{"formula": "tetragonal TlInTe2", "sg": "I4/mcm", "experimental value": "band gap 0.86 eV (indirect)", "xc": "an optimally tuned hybrid with spin-orbit coupling", "theoretical VBM–CBM gap [eV]": 0.87}
{"formula": "Au2Cd3", "sg": "R-3m", "case": "(20-25) surface", "xc": "r2SCAN", "surface energy [J/m^2]": 0.65}
{"formula": "BaTa2O6", "sg": "P-31m", "xc": "an estimate of Ce³⁺'s light (r²SCAN+U ΔSCF and a learned potential's force constants, scaled to measurement)", "estimated Ce³⁺ 5d–4f photoluminescence (PL) energy [eV]": 3.99}
{"formula": "Rb2SnO2S", "sg": "Cmcm", "xc": "r²SCAN+rVV10", "conduction-band density of states effective mass [m_e]": 0.39, "m*_DOS,h [m_e]": 3.60, "smallest vertical gap to the next band up among states near the conduction band edge [eV]": 2.26, "smallest principal value of the conduction-band effective mass tensor [m_e]": 0.32, "electron effective mass in the heaviest direction [m_e]": 0.48, "magnitude of the exchange splitting of the conduction band edge [eV]": 0.00}
{"formula": "KCuO2", "sg": "Cmcm", "xc": "r2SCAN", "mass density [g/cc]": 3.24, "energy above the lowest-energy combination of other phases [meV/atom]": -81, "E_coh [eV atom⁻¹]": 3.77}
{"formula": "Mo3B2", "sg": "P4/mbm", "case": "dilute limit of Ge doping", "xc": "r2SCAN", "germanium heat of solution [eV]": 1.44, "dissolution energy of germanium at saturation [eV]": 2.06, "ΔV per Ge atom [Å^3]": 10.1}
{"formula": "SrV2O6", "sg": "Pnma", "xc": "HSE06", "net magnetization [μB/atom]": 0.00}
{"formula": "Zn2TaN3", "sg": "Cmc2_1", "xc": "the study of doping limits (r²SCAN, against HSE06's band edges)", "n-type doping limit (E_CBM − EF) [eV]": 0.30, "p-type Fermi-level pinning energy above the valence-band maximum [eV]": 1.26}
{"formula": "In3Se2S2(10-1) slab", "sg": "C2/m", "xc": "r2SCAN", "surface energy [J/m^2]": 0.25}
{"formula": "monoclinic Sr2MnMoO6", "xc": "r2SCAN", "modulus of rigidity [GPa]": 62, "modulus of elasticity in tension [GPa]": 162}
{"formula": "BaZnO2", "sg": "P3_121", "case": "carriers: holes", "xc": "HSE06 with spin-orbit coupling where it matters, at 300 K", "density of states effective mass of holes calculated with the HSE06 hybrid functional [m_e]": 4.88}
{"formula": "NaSr3TaO6", "sg": "R-3c", "xc": "r2SCAN", "modulus of rigidity [GPa]": 58, "modulus of elasticity in tension [GPa]": 146}
{"formula": "Hf2Mn", "sg": "Fd-3m", "xc": "r2SCAN", "theoretical VBM–CBM gap [eV]": 0.00}
{"formula": "Cu4Mo5O17", "sg": "P-1", "xc": "r²SCAN+U", "compression modulus [GPa]": 78}
{"formula": "Gd7YGa8O24", "sg": "Cm", "xc": "r2SCAN", "atomic volume [Å³ per atom]": 11.2}
{"formula": "Sc6MnSb2", "sg": "P-62m", "xc": "r2SCAN", "mass density [g/cc]": 4.59, "energy above the lowest-energy combination of other phases [meV/atom]": -22, "E_coh [eV atom⁻¹]": 4.25, "N(EF) [per eV per atom]": 0.47}
{"formula": "HgBeS2", "sg": "I-42d", "xc": "HSE06+D3", "net magnetization [μB/atom]": 0.00}
{"formula": "Bi3ScO6", "sg": "R-3", "xc": "r2SCAN", "mass density [g/cc]": 8.00, "energy above the lowest-energy combination of other phases [meV/atom]": 119, "E_coh [eV atom⁻¹]": 4.60}
{"formula": "CdZn3Ge4N8", "sg": "P1", "xc": "r²SCAN+rVV10", "atomic volume [Å³ per atom]": 11.7}
{"formula": "Sr7W16SbO48", "sg": "P1", "xc": "HSE06", "mass density [g/cc]": 7.40, "energy above the lowest-energy combination of other phases [meV/atom]": 104}
{"formula": "Zr2N", "sg": "P-3m1", "xc": "r2SCAN", "remark": "the magnetic order is undecided", "site magnetic moment (max.) [Bohr magnetons]": 0.08, "magnetic polarization J [T]": 0.13, "absolute spin polarisation at the Fermi level [%]": 41}
{"formula": "scheelite SrWO4", "sg": "I4_1/a", "xc": "r²SCAN (on a learned potential's structures, which DFT didn't relax again where its forces were small, with any size correction from that potential's own relaxations)", "diffusion barrier of interstitial copper along the most favourable path [eV]": 0.859}
{"formula": "Sb4Te2S", "sg": "R-3m", "xc": "r²SCAN+D4", "compression modulus [GPa]": 28}
{"formula": "Si2BAs(112) slab", "sg": "I-42d", "xc": "r²SCAN+rVV10", "surface energy [J/m^2]": 1.63}
{"formula": "Sc3Mg3Pt2", "sg": "P4/mmm", "case": "(001) surface", "xc": "r2SCAN", "surface energy [J/m^2]": 0.81}
{"formula": "LiLa3Ge3", "sg": "C2/m", "xc": "r2SCAN", "mass density [g/cc]": 5.99, "energy above the lowest-energy combination of other phases [meV/atom]": 42, "E_coh [eV atom⁻¹]": 4.43, "N(EF) [per eV per atom]": 0.36}
{"formula": "HgCd4Te5(11-20) slab", "sg": "R3m", "xc": "HSE06, as a correction to r²SCAN+rVV10", "ionization energy I from DFT-HSE06 [eV]": 5.57, "electron affinity χ calculated with HSE06 [eV]": 4.55}
{"formula": "Cs3OI", "sg": "P6_3/mmc", "xc": "r²SCAN+rVV10", "atomic volume [Å³ per atom]": 38.9}
{"formula": "Ti4MoC5(10-13) slab", "sg": "P6_3/mmc", "xc": "r2SCAN", "remark": "perhaps lowered by a distortion", "surface energy [J/m^2]": 3.11}
{"formula": "Ac2SnTe", "sg": "I4_1/amd", "xc": "r²SCAN+rVV10", "formation energy from the elements [eV atom⁻¹]": -1.41}
{"formula": "BeGa2GeN4", "sg": "I-42m", "case": "(102) surface", "xc": "r2SCAN", "surface energy [J/m^2]": 2.15}
{"formula": "ScTi2N3", "sg": "C2/m", "case": "neutral vacancy on the N sublattice (VN), μ_N at the N-rich limit", "xc": "r2SCAN", "energy of formation [eV]": 3.52}